Volume: calculated and measured

Na3MoO3N (Pmn21): calculated: r2SCAN 15.68 Å³/atom; PBE 16.38 Å³/atom | lab: 15.96 Å³/atom (diffraction)
WO(SO4)2 (P21/c): calculated: r2SCAN 14.56 Å³/atom; r2SCAN+rVV10 13.41 Å³/atom | lab: 13.77 Å³/atom (153 K, diffraction)
CeOsSi (P4/nmm): calculated: r2SCAN 20.44 Å³/atom | lab: 20.02 Å³/atom (diffraction)
C6H10Br2Cl2CuN8 (P21/c): calculated: r2SCAN+rVV10 11.54 Å³/atom | lab: 11.96 Å³/atom (293 K, diffraction)
BaCuB2O5 (C2): calculated: BLYP 14.23 Å³/atom; HSE06 13.32 Å³/atom; PBEsol 12.99 Å³/atom; PBE0 13.3 Å³/atom; PBE 13.69 Å³/atom | lab: 13.04 Å³/atom (diffraction)
MgGa2S4 (C2/c): calculated: r2SCAN 21.06 Å³/atom; LDA 19.91 Å³/atom; HSE06 21.27 Å³/atom; r2SCAN+D3 20.59 Å³/atom; PBE 21.79 Å³/atom | lab: 20.81 Å³/atom (diffraction)
C12H11NO2 (P-1): calculated: r2SCAN+rVV10 9.33 Å³/atom; PET-OMat-S+D3(BJ) (machine-learned potential) 8.93 Å³/atom; PBEsol+D3 8.499 Å³/atom; HSE06+D3(BJ) 9.189 Å³/atom | lab: 9.49 Å³/atom (293 K, diffraction)
C23H12OS2 (C2): calculated: r2SCAN+rVV10 10.11 Å³/atom | lab: 10.74 Å³/atom (292 K, diffraction)
ScGa2 (Imma): calculated: r2SCAN 17.69 Å³/atom; PBE 18.16 Å³/atom; r2SCAN+rVV10 17.49 Å³/atom | lab: 18.06 Å³/atom (diffraction)
C5H8N12O5 (P-1): calculated: r2SCAN+rVV10 9.35 Å³/atom | lab: 9.91 Å³/atom (296 K, diffraction)
C40 VSi2: calculated: LDA 12.25 Å³/atom; vdW-DF-cx 12.72 Å³/atom; r2SCAN 12.49 Å³/atom; PBE 12.77 Å³/atom; PBEsol 12.44 Å³/atom | lab: 12.82 Å³/atom (diffraction)
Cs3Tb2Br9 (R-3c): calculated: r2SCAN+rVV10 36.16 Å³/atom | lab: 36.05 Å³/atom (diffraction)
Ba2Mn(PO4)2 (P21/c): calculated: r2SCAN+U 15.02 Å³/atom | lab: 14.89 Å³/atom (diffraction)
NaCu3F7 (C2/c): calculated: r2SCAN+U+rVV10 11.64 Å³/atom; PET-OMat-S (machine-learned potential) 12.54 Å³/atom; r2SCAN+U 11.84 Å³/atom; r2SCAN 11.86 Å³/atom | lab: 12.06 Å³/atom (diffraction)
LuCuSi (P63/mmc): calculated: PBE 17.63 Å³/atom; PBEsol 16.89 Å³/atom; r2SCAN 17.36 Å³/atom; HSE06 17.73 Å³/atom; r2SCAN+SOC 17.31 Å³/atom | lab: 17.33 Å³/atom (diffraction)
CrB-type CaSi (Cmcm): calculated: r2SCAN 23.7 Å³/atom; PBEsol 23.07 Å³/atom; HSE06 23.74 Å³/atom; PBE 23.77 Å³/atom; TPSS 23.7 Å³/atom | lab: 24.22 Å³/atom (diffraction)